Simulation summary

Q: What does r2SCAN meta-GGA give for SrMnO2 (strontium manganese oxide) in P6_3mc, No. 186?
A: The K0 is 92 GPa.

Task: estimate the r2SCAN meta-GGA result for hexagonal GePd2 in P-62m, No. 189.
Answer: K0 168 GPa

Task: estimate the DFT (PBEsol) result for Gd4MgMnCr2O12 in P-1.
Answer: K0 187 GPa

Q: What does r2SCAN meta-GGA give for Ba4IrO7 (barium iridium oxide) in C2, No. 5?
A: The K0 is 80 GPa.

Task: estimate the r2SCAN+rVV10 result for Br2O3 in P-1, No. 2.
Answer: K0 16 GPa

Task: estimate the r2SCAN meta-GGA result for FeB2 (iron boride) in R-3m, No. 166.
Answer: K0 226 GPa

Q: What does r2SCAN meta-GGA give for VCoB4 (vanadium cobalt boride) in R3m, No. 160?
A: The K0 is 278 GPa.

Task: estimate the r2SCAN+U result for RuWO4 in P-421m.
Answer: K0 278 GPa

Task: estimate the r2SCAN meta-GGA result for Mg3Si4(BF4)6F16 in P-3.
Answer: K0 13 GPa

Task: estimate the r2SCAN+U result for AlCoFeO7Sc2 in P6_3mc, No. 186.
Answer: K0 190 GPa

Q: What does r2SCAN meta-GGA give for Cs2MnH9 (cesium manganese hydride) in P6_3/mmc, No. 194?
A: The K0 is 17 GPa.

Task: estimate the r2SCAN+rVV10 result for Sr4Bi6O19 (strontium bismuth oxide) in I23, No. 197.
Answer: K0 48 GPa

Q: What does r2SCAN meta-GGA give for Na9Ni7Al12O36 in Amm2?
A: The K0 is 97 GPa.

Q: What does r2SCAN meta-GGA give for Hf2Mn3Si (hafnium manganese silicide) in P6_3/mmc, No. 194?
A: The K0 is 112 GPa.

Task: estimate the r2SCAN meta-GGA result for Cu10In4Ga5AlS20 in P1.
Answer: K0 80 GPa

Task: estimate the r2SCAN meta-GGA result for the Fe-Rh-Al compound Fe2RhAl3 in C2/m, No. 12.
Answer: K0 144 GPa

Q: What does r2SCAN meta-GGA give for MnCoAl in Cmcm?
A: The K0 is 139 GPa.

Q: What does r2SCAN meta-GGA give for D03 Fe3Ni?
A: The K0 is 186 GPa.

Task: estimate the r2SCAN meta-GGA result for the Co-Ni compound Co8Ni5 in R-3m, No. 166.
Answer: K0 212 GPa

Q: What does r2SCAN+U give for Ni2O4Si in Fd-3m, No. 227?
A: The K0 is 224 GPa.
In the lab, Ni2O4Si (Fd-3m) shows a bulk modulus of 233 GPa (single crystal, single-crystal X-ray compression).

Q: What does r2SCAN+rVV10 give for K4HgP2 (potassium mercury phosphide) in R-3m, No. 166?
A: The K0 is 19 GPa.

Task: estimate the r2SCAN meta-GGA result for the Nb-V-Mn compound Nb3V2Mn7 in R3m, No. 160.
Answer: K0 135 GPa

Task: estimate the r2SCAN meta-GGA result for Ga4O9Sb2 in Pbam, No. 55.
Answer: K0 108 GPa

Q: What does r2SCAN meta-GGA give for AlBe2N4P in I-4, No. 82?
A: The K0 is 226 GPa.

Q: What does r2SCAN meta-GGA give for CuO8P2Zn2 in I4cm, No. 108?
A: The K0 is 84 GPa.

Task: estimate the r2SCAN meta-GGA result for Y2Fe4SnGe3 (yttrium iron tin germanide) in Amm2, No. 38.
Answer: K0 101 GPa

Task: estimate the r2SCAN meta-GGA result for Ti4GaB6 (titanium gallium boride) in Pmmm, No. 47.
Answer: K0 208 GPa

Task: estimate the r2SCAN meta-GGA result for ZrO2 in Cmcm.
Answer: K0 80 GPa
As measured, ZrO2 (phase not stated) has a bulk modulus of 212 GPa.

Q: What does DFT (PBEsol) give for ZrReN2 (zirconium rhenium nitride) in Pnma, No. 62?
A: The K0 is 309 GPa.

Task: estimate the r2SCAN meta-GGA result for VNi5Si3 (vanadium nickel silicide) in Pnma, No. 62.
Answer: K0 194 GPa

Q: What does DFT (PBEsol) give for Al2MnO2Ru3Zr6 in R-3m, No. 166?
A: The K0 is 182 GPa.

Task: estimate the r2SCAN meta-GGA result for Ba2Fe3IrAs4 in P4/nmm.
Answer: K0 61 GPa